AM05 gives BiTeCl (P63mc) (remark: it relaxed far from the starting structure) a volume of 47.4 Å³/atom.

r2SCAN gives skutterudite LaOs4Sb12 a cohesive energy of 4.20 eV per atom.

As measured, Tl3VS4 (I-43m) has a = 7.504 Å (diffraction). PBEsol gives Tl3VS4 (I-43m) a lattice constant a of 7.443 Å.

PBE predicts that NbBr5 (P-1) has a lattice constant a of 7.338 Å, a lattice constant b of 7.874 Å, a lattice constant c of 10.275 Å, a cell angle α of 109.76 degrees, a cell angle β of 90.37 degrees and a cell angle γ of 116.50 degrees.

In experiments on ZnIn2Te4 (I-4), the smallest direct gap is 1.87 eV (reflectivity). PBE0 predicts that defect chalcopyrite ZnIn2Te4 has a theoretical least direct gap of 2.32 eV.

CAM-B3LYP gives marcasite-type OsP2 (Pnnm) (on the r2SCAN structure) a theoretical least direct gap of 4.38 eV.

When CeRhIn5 (P4/mmm) is measured, a = 4.653, c = 7.538 Å (tetragonal HoCoGa5 type, single crystal, powder x-ray diffraction). BEEF-vdW gives CeRhIn5 (P4/mmm) a lattice constant a of 4.758 Å and a lattice constant c of 7.648 Å.

PBE predicts that ErCl3 (C2/m) has a volume of 35.3 Å³/atom.

As measured, Co2TiAl (Fm-3m) has a = 5.846 Å (L21 Heusler, polycrystal, X-ray Debye-Scherrer). r²SCAN+D3 predicts that Heusler Co2TiAl has a lattice constant a of 5.786 Å.

PBE predicts that chalcopyrite MnGeAs2 has a lattice constant a of 5.824 Å and a lattice constant c of 11.149 Å.

PBEsol gives beta-pyrochlore KOs2O6 a net moment of 0.00 μB/atom.

Experiment gives EuO (Fm-3m) a C44 of 54 GPa (ultrasonic velocity). revPBE predicts that rock-salt EuO has an elastic constant C33 of 174 GPa, an elastic constant C44 of 54.4 GPa and an elastic constant C66 of 54.4 GPa.

HSEsol gives Ba6SbB3S12 (P21/c) a theoretical least direct gap of 3.27 eV.

Experiment gives NiGa (Pm-3m) a formation enthalpy of -91 kJ/mol (B2). PBEsol gives CsCl-type NiGa an energy of formation of -0.41 eV/atom.

In the lab, Er3Al5O12 (Ia-3d) shows a volume of 10.72 Å³/atom (102 K, diffraction). AM05 gives Er3Al5O12 (Ia-3d) a volume of 10.6 Å³/atom.

Experimentally, Tb4GaSbS9 (Aea2) has a volume of 21.94 Å³/atom (293 K, diffraction). r2SCAN gives Tb4GaSbS9 (Aea2) a volume of 22.2 Å³/atom.

As measured, Pb4(BO3)2(SO4) (P21/c) has a band gap of 4.03 eV (monoclinic). PBE0 gives Pb4(BO3)2(SO4) (P21/c) a theoretical band gap of 4.94 eV.

In the lab, ZnF2 (P42/mnm) shows a = 4.703, c = 3.134 Å (296 K). rev-vdW-DF2 gives rutile ZnF2 (P42/mnm) a lattice constant a of 4.747 Å and a lattice constant c of 3.161 Å.

Experiment gives NiWO4 (P2/c) an ordered moment of 2.25 μB (for Ni, by neutron diffraction, on a single crystal). B3LYP predicts that NiWO4 (P2/c) has a spin moment of Ni of 1.70 μB.

In experiments on CuGaSe2 (I-42d), the Debye temperature is 275 K (chalcopyrite). PBE gives chalcopyrite CuGaSe2 a longitudinal speed of sound of 4.30 km/s, a transverse speed of sound of 2.32 km/s and a Debye temperature of 270 K.

BLYP predicts that inverse spinel MgIn2S4 (Imma) has a bulk modulus of 57 GPa.

BLYP gives strontianite (SrCO3) (Pnma) a theoretical band gap of 4.51 eV.

OFR2 gives L12 Mn3Ir (Pm-3m) a volume of 12.3 Å³/atom.

vdW-DF3-opt2 predicts that sphene (CaTiSiO5) (C2/c) has a lattice constant a of 6.564 Å, a lattice constant b of 8.716 Å, a lattice constant c of 7.037 Å and a cell angle β of 113.72 degrees.